- Ca2HfIr4Ti3 (C222, No. 21): vdW-DF-cx density of states within about 0.2 eV of the Fermi level 0.782 states/eV per atom
- CsO4Rb2Rh (I-4m2, No. 119), -3% axial strain in the [001] direction: r2SCAN largest spin moment on one atom 0.928 μB, energy relative to the unstrained cell 2.279 meV/atom, uniaxial stress, positive in tension -1.050 GPa
- Ag4PdZn4 (I4/mmm, No. 139): PBEsol (remark: without LO-TO splitting) highest zone-center phonon frequency 180 cm-1
- UCoAl (P-62m): r2SCAN density of states within about 0.2 eV of the Fermi level 0.787 states/eV per atom, spin polarisation near the Fermi level 15.39 %, largest spin moment on one atom 1.844 μB
- Fe2LuO4 (R-3m, No. 166): SOGGA11 net magnetic moment 1.29 μB/atom; vs observed: saturation moment per atom 0.4143 μB (charge-ordered layered rhombohedral-derived, magnetisation)
- CsSbSn (P63mc, No. 186): PBEsol elastic constant C13 14.15 GPa, elastic constant C33 37.17 GPa, elastic constant C44 15.45 GPa, Poisson's ratio (Hill average) 0.264, longitudinal speed of sound in a polycrystal 2.795 km/s, transverse speed of sound in a polycrystal 1.584 km/s
- Mg3Se3Te4Zn4 (R3m, No. 160): vdW-DF2 computed band gap 0.41 eV
- AuHf4Pt3 (Pm, No. 6): PBEsol computed band gap 0.00 eV
- C4H9P7 (P21/m, No. 11): rVV10 formation energy 0.17 eV/atom
- CoIr2Mn4 (R-3m, No. 166): PBEsol net magnetic moment 1.88 μB/atom
- C12H12S4 (P21/c, No. 14): rVV10 computed smallest direct gap 1.353 eV
- Hg7Se5Te2 (R3m, No. 160): PBEsol formation energy -0.17 eV/atom